* Mg4SeTe3 (space group P-6m2), at the lattice parameters of Mn4SeTe3: AM05 theoretical band gap 0.27 eV
* NbTi3Si4 (space group Pmmm): r2SCAN+D3(BJ) theoretical band gap 0.00 eV
* Cs2Pb2Cl3Br3 (space group Cm), (100)-plane biaxial strain: +0.8%: HSE06@PBE theoretical band gap 2.25 eV [observed: unstrained CsPbBr1.5Cl1.5 (alloy, Pnma): band gap = 2.6 eV (diffuse reflectance)]
* LuYO3 (space group P3m1), at the lattice parameters of LaYO3: HSE06 theoretical band gap 4.87 eV
* antifluorite Li2Se: GW (G0W0@PBE) theoretical band gap 4.51 eV
* TiO2 (space group P6222), at 6 gigapascals: PBE theoretical band gap 3.63 eV [observed: TiO2 (phase not stated) at ambient pressure: band gap = 3.2 eV]
* MgZnSn2O6 (space group R3), at the lattice parameters of MgZnGe2O6: PBE theoretical band gap 2.74 eV
* Mg3SnSe2Te2 (space group Pmmm), +0.75% uniaxial strain along [001]: r²SCAN theoretical band gap 0.00 eV
* monoclinic NaOH, ε = +1.6% along [001], all other strain components zero: HSE06@PBE theoretical band gap 4.53 eV
* In2Al2PAs3 (space group R3m), (11-20)-plane biaxial strain: -1.6%: PBEsol theoretical band gap 0.00 eV
* CaPd2Ge2 (space group I4/mmm), at the lattice parameters of CaNi2Ge2: PBE theoretical band gap 0.00 eV [observed: unstrained CaPd2Ge2 (I4/mmm): band gap = 0 eV (a metal, no gap)]
* CaBiI (space group Fmmm), at 6 gigapascals: PBE theoretical band gap 0.00 eV
* GeSi2 (space group P-3m1), (0001)-plane biaxial strain: +2%: GW (G0W0@PBEsol) theoretical band gap 0.75 eV
* Ni2STe (space group R3m), (0001)-plane biaxial strain: -2.4%: PBE+D3(BJ) theoretical band gap 0.00 eV
* Na2CaSnO4 (space group C2/m), (010)-plane biaxial strain: -1.6%: HSE06@PBE theoretical band gap 3.92 eV
* WTiS2Se2 (space group P3m1): SCAN theoretical band gap 0.00 eV
* AlB5N5P (space group P3m1), at 6 gigapascals: PBE+D3(BJ) theoretical band gap 0.00 eV
* rocksalt KBr (space group Fm-3m): WC theoretical band gap 4.37 eV [observed: band gap = 7.4 eV (rock salt, mostly low-temperature values)]
* K2SnCl6 (space group Fm-3m), at 1 gigapascals: HSE06 theoretical band gap 3.65 eV
* Nb3CN2 (space group Pmmn): PBEsol theoretical band gap 0.00 eV
* Ga3AlAsP2Sb (space group Aem2): HSE06@PBE theoretical band gap 1.15 eV
* NbTa (space group Pm-3m): PBE theoretical band gap 0.00 eV
* GeCS4 (space group I-4), at the lattice parameters of GeSiS4: WC theoretical band gap 1.79 eV
* zincblende CuCl: GW (G0W0@PBE) theoretical band gap 1.19 eV [observed: band gap = 3.4 eV (0 K)]